Dy3FeGaSe7 (P63): calculated and measured properties

Volume: calculated: GGA-PBE 23.52 Å³/atom; r2SCAN meta-GGA 23.35 Å³/atom | lab: 23.07 Å³/atom (293 K, diffraction)
Lattice constant c: calculated: GGA-PBE 6.462 Å | lab: 6.398 Å (293 K, diffraction)
Lattice constant a: calculated: GGA-PBE 10.04 Å | lab: 9.996 Å (293 K, X-ray diffraction)